Computed values

compound & space group & system & functional & remark & top zone-centre optical mode [cm^-1] & observed \\
\hline
Bi2Se3 & - & sheet & PET-OMat-S (machine-learned potential) & without LO-TO splitting & 174 & - \\
orthorhombic Nb$_3$W$_3$Zn$_4$ & Amm2, orthorhombic & - & PET-OMAD-S (machine-learned potential) & without LO-TO splitting & 338 & - \\
orthorhombic AgAs$_2$ & Pnnm, orthorhombic & - & LDA & doubtful: it relaxed to a cell whose proportions differ from the given one's by over 8%; without LO-TO splitting & 236 & - \\
tetragonal SrTi$_2$GeO$_6$ & P4/mmm, tetragonal & - & MACE-MPA-0 (machine-learned potential) & without LO-TO splitting & 733 & - \\
trigonal ordered Cd$_{0.25}$Zn$_{0.75}$S$_{0.75}$Se$_{0.25}$ & P3m1, trigonal & - & PBEsol & without LO-TO splitting & 337 & - \\
Zn3SSeTe & No. 156 & - & Stillinger-Weber (force field) & without LO-TO splitting & 422 & - \\
CuSbS2 & R-3m & - & PET-OMat-S (machine-learned potential) & without LO-TO splitting & 245 & CuSbS2 (chalcostibite, Pnma): highest zone-centre phonon 335 cm⁻¹ (film, Raman) \\
tetragonal ordered Li$_3$OCl$_{0.5}$Br$_{0.5}$ & P4/mmm, tetragonal & (001) in-plane biaxial strain of -2% & r²SCAN & without LO-TO splitting & 577 & - \\
monoclinic Hf$_3$TaTi$_4$Si$_8$ & Pm, monoclinic & - & PET-OMat-S (machine-learned potential) & without LO-TO splitting & 425 & - \\
trigonal CrWN$_2$ & P$\bar{3}$m1, trigonal & - & PBEsol & doubtful; without LO-TO splitting & 639 & - \\
tetragonal La$_4$MnFe$_3$Si$_4$ & P$\bar{4}$m2, tetragonal & - & MACE-MPA-0 (machine-learned potential) & without LO-TO splitting & 339 & - \\
orthorhombic MoVC$_2$ & Pmma, orthorhombic & - & PET-MAD-S 1.6 (machine-learned potential) & without LO-TO splitting & 657 & - \\
diamond (C) & - & (001) in-plane biaxial strain of +3% & r2SCAN+D3(BJ)-ATM & without LO-TO splitting & 1280 & unstrained C (diamond, Fd-3m): highest zone-centre phonon 1332 cm⁻¹ (single crystal, T2g, Raman) \\
CdTiCl$_6$ & - & two-dimensional crystal, under an in-plane biaxial strain of +2.4% & PBEsol & without LO-TO splitting & 367 & - \\
tetragonal ordered Cd$_{0.5}$Hg$_{0.5}$Br$_2$ & P$\bar{4}$m2, tetragonal & (001) in-plane biaxial strain of -0.75% & PBE+D3(BJ) & without LO-TO splitting & 191 & - \\
trigonal Co$_2$Pd & P$\bar{3}$m1, trigonal & - & PBEsol & without LO-TO splitting & 298 & - \\